Compound	Symmetry	System	Functional	Remark	Result	observed
hexagonal MnLuO$_{3}$	P6$_{3}$cm	-	rev-vdW-DF2	-	mean atomic volume 12 Å3/atom	volume = 12.04 Å³/atom (diffraction)
FeTe2O5Br	P21/c	-	r²SCAN+rVV10	-	cell parameter a 13.375 Å; cell length b 6.589 Å; unit-cell parameter c 14.234 Å; lattice parameter β 108.22 degrees	-
B1 SrO	-	-	revPBE+D3	-	computed bandgap 3.4 eV	band gap = 5.8 eV
CuP$_{2}$	P2$_{1}$/c	-	vdW-DF3-opt2	-	mean atomic volume 16 Å3/atom	volume = 16.14 Å³/atom (diffraction)
α-SnSe	Pnma	-	r²SCANh	-	cell parameter a 11.707 Å; cell length b 4.115 Å; unit-cell parameter c 4.709 Å	a = 11.48, b = 4.15, c = 4.43 Å (orthorhombic Pnma layered, ceramic, 300 K, Pnma setting, XRD, on the paper's own axes)
Sr$_{2}$V$_{3}$O$_{18}$Se$_{5}$	Pnma	-	r²SCAN0	-	computed minimum direct band gap 5.33 eV	-
Ba5(BO3)3F	Pnma	-	DFT (r2SCAN)	-	mean atomic volume 16 Å3/atom	volume = 16.12 Å³/atom (293 K, diffraction)
KNb3O8	Cmcm	on the r2SCAN structure	hybrid DFT (HSE06)	-	computed bandgap 4.1 eV	optical gap = 3.7 eV (at an unstated temperature, on a powder)
Ir2S3	Pbcn	-	AM05	-	mean atomic volume 15 Å3/atom	-
linnaeite (Co$_{3}$S$_{4}$)	-	-	revPBE	-	spin magnetic moment μ$_{S}$ on the cobalt atom 1.06 Bohr magnetons	-
EuIr2Si2	I4/mmm	-	LAK	-	formation energy per atom -1.0 eV atom⁻¹	-
β-Mo$_{2}$Bi$_{2}$O$_{9}$	-	-	PBE+D3	D3 may have made this false; without LO-TO splitting	highest phonon wavenumber at q = 0 (without LO–TO splitting) 897 cm^-1	-
V$_{2}$Ta Laves phase	Fd$\bar{3}$m	-	optB88-vdW	-	magnetic moment 0.0 μB/atom	-
CdTm$_{2}$S$_{4}$	Fd$\bar{3}$m	-	AM05	4f levels left out	computed bandgap 1.0 eV	band gap = 2.4 eV (spinel)
CsCl-type CsBr	Pm-3m	-	RPBE	-	mean atomic volume 48 Å3/atom	-
zircon-type VLuO$_{4}$	-	-	hybrid DFT (HSE06)	-	ω$_{max}$(Γ) with LO-TO splitting 995 cm^-1	-
marcasite-type OsP$_{2}$	Pnnm	-	OFR2	-	formation energy per atom -0.6 eV atom⁻¹	formation enthalpy = -31.5 kcal/mol, or -0.455 eV/atom (298 K)
CsIO$_{3}$	R3m	-	DFT (r2SCAN)	-	formation energy per atom -1.0 eV atom⁻¹	CsIO3 (phase not stated): formation enthalpy = -525.9 kJ/mol, or -1.09 eV/atom (298 K)
calcite-type VBO$_{3}$	-	-	revPBE	-	mean atomic volume 9 Å3/atom	volume = 8.64 Å³/atom (diffraction)
CdI2-type VCl$_{2}$	P$\bar{3}$m1	-	r²SCANh	-	computed minimum direct band gap 3.88 eV	-
Ga$_{3}$Fe	P4$_{2}$/mnm	-	vdW-DF3-opt2	-	formation energy per atom -0.2 eV atom⁻¹	formation enthalpy = -99.2 kJ/mol (powder, 298 K, direct synthesis calorimetry)
TlBiTe2	R-3m	-	DFT (r2SCAN)	-	formation energy per atom -0.4 eV atom⁻¹	-
perovskite RhLaO$_{3}$	-	-	HSE06+D3	-	mean atomic volume 12 Å3/atom	volume = 12.43 Å³/atom (294 K, diffraction)
Mg48Si34O85(OH)62	Pm	-	revPBE, Reuss's bound, as under hydrostatic pressure	-	bulk elastic modulus 34 GPa	-
ErPt3	Pm-3m	-	revPBE+D3	-	mean atomic volume 16 Å3/atom	volume = 16.63 Å³/atom (diffraction)
Co2FeGa	Fm-3m	-	vdW-DF2	-	mean atomic volume 13 Å3/atom	volume = 11.80 Å³/atom (diffraction)
C15 V$_{2}$Zr	-	-	vdW-DF-cx	-	magnetic moment 0.0 μB/atom	-
rock-salt PbS	-	-	r²SCANh	-	c$_{33}$ 142 GPa; c$_{44}$ 21.2 GPa; c$_{66}$ 21.2 GPa	C44 = 25 GPa (single crystal)
NbYSr$_{2}$O$_{6}$	P2$_{1}$/c	-	revPBE	-	ε$_{inf}$ 4.55	-
Mo$_{2}$BC	Cmcm	-	HSE06+D3	-	mean atomic volume 10 Å3/atom	-
reedmergnerite (NaSi$_{3}$BO$_{8}$)	-	-	PBE0	-	formation energy per atom -2.8 eV atom⁻¹	-
D024 Pd$_{3}$Ti	P6$_{3}$/mmc	-	DFT (r2SCAN)	-	formation energy per atom -0.7 eV atom⁻¹	formation enthalpy = -260 kJ/mol (powder, direct synthesis calorimetry)